Simulation summary

| Crystal | Symmetry | System | experimental value | Theory | Result |
|---|---|---|---|---|---|
| NiFe4 | Fmmm | - | - | PBEsol | cell parameter a 2.835 Å; b 3.906 Å; unit cell dimension c 19.57 Å; mass density 8.646 g/cc; nearest-neighbor distance averaged over all atoms 2.410 Å |
| ordered Sn0.75Si0.25O2 | R-3 | [11-20] axis strained uniaxially by +3% | - | PBE | atomic volume 10.6 Å3/atom |
| Ga2CuInO4 | P-6m2 | +1.6% biaxial strain parallel to (10-10) | - | PBEsol | unit cell dimension c 12.45 Å; mass density 6.561 g/cc; nearest-neighbor distance averaged over all atoms 1.983 Å; distance from oxygen to the closest atom in its first coordination shell 1.864 Å; maximum first-shell bond length around oxygen 2.302 Å; out-of-plane strain ε⊥ for the (10-10) orientation -1.000 % |
| AlYO3 | R-3c | under biaxial strain of +2.25% in the (0001) plane, other dimensions fixed | - | r2SCAN | elastic strain energy 16.67 meV atom⁻¹; mean in-plane stress σ∥ (positive = tensile) 11.66 GPa |
| MoWSn2S8 | Pmm2 | - | - | r2SCAN+rVV10 | D(E) averaged from about 0.4 eV below to about 0.4 eV above EF 0.325 states/eV per atom |
| AlCuCoTa | Pmm2 | - | - | r2SCAN | formation energy per atom 0.00 eV per atom |
| CdSrF4 | P4/mmm | - | - | PBE | elastic stiffness constant C33 140.2 GPa; elastic stiffness constant C44 8.74 GPa; Poisson's ratio νH in the Hill approximation 0.378; longitudinal wave velocity of the polycrystalline aggregate 4.604 km/s; vt (polycrystal) 2.041 km/s; Debye temperature from elastic constants 276.4 K |
| GeHfO4 | Cmmm | - | - | PBE | total (electronic + ionic) dielectric constant 22.0 |
| CdNiMn2Sb2 | R3m | - | - | MACE-MPA-0 (machine-learned potential) | atomic volume 21.7 Å3/atom |
| wurtzite GaN | P63mc | - | volume = 11.52 Å³/atom (diffraction) | PBE | atomic volume 12.2 Å3/atom |
| In2TeSe | - | sheet, +1% biaxial strain in its plane | - | LDA | E_vac − E_CBM 4.16 eV |
| Ni2SrP3 | P2_1/c | - | - | PBE | net spin moment 0.00 Bohr magnetons per atom |